Computed values

rutile iridium(IV) oxide, sheared by +3.38% between the [100] and [001] axes; optB88-vdW; lowest zone-center optical phonon frequency (negative if imaginary) 130.9 cm^-1
cubic GaAl3N4 [P-43m, cubic], -0.75% (111) biaxial strain; HSE06; calculated minimum direct energy gap 4.638 eV; vs lab value: Al0.75Ga0.25N (alloy, wurtzite, P63mc): band gap 5.25 eV (film, 300 K, deep-UV photoluminescence)
orthorhombic HgSnBiAs [I212121, orthorhombic]; r2SCAN; formation energy 0.06 eV per atom
tetragonal BeMgSn2As4 [I-42m, tetragonal]; PBEsol (remark: doubtful: the gap is so narrow that the bands may be crossed or inverted); calculated VBM–CBM gap 0.13 eV